DFT results

1. In2LaMgZn (space group No. 119): r2SCAN+SOC atomic volume 24.7 A^3/atom
2. Sr6Sb2AsBr3 (space group C2/m): GGA-PBEsol atomic volume 34.3 A^3/atom
3. AsB2N (space group No. 115), (001) biaxial strain, ε = +0.5%: DFT-LDA atomic volume 9.3 A^3/atom
4. CuGaNb4 (space group No. 97): r2SCAN meta-GGA atomic volume 16.5 A^3/atom
5. zincite (zinc monoxide), uniaxially strained by -1% along [1-100]: optB88-vdW atomic volume 12.1 A^3/atom [observed: unstrained ZnO (P63mc): volume 11.90 Å³/atom (298 K, diffraction)]
6. Br6GaGeRb (space group No. 149): r2SCAN meta-GGA atomic volume 35.7 A^3/atom
7. ordered Ga0.5Al0.5N (space group No. 122), (100) biaxial strain, ε = +0.8%: MS-B86bl atomic volume 11.1 A^3/atom
8. CuFr5O2Te (space group No. 123): HSE06 hybrid DFT atomic volume 40.3 A^3/atom
9. Sc3GaO (space group Pm-3m): rMS-RPBEl atomic volume 16.9 A^3/atom
10. Hg6SSeTe4 (space group No. 5): optPBE-vdW atomic volume 32.1 A^3/atom
11. K2CdSiSe4 (space group I-42m): HSE06 hybrid DFT atomic volume 32.4 A^3/atom
12. EuGaRh (space group No. 129): r2SCAN meta-GGA atomic volume 22.0 A^3/atom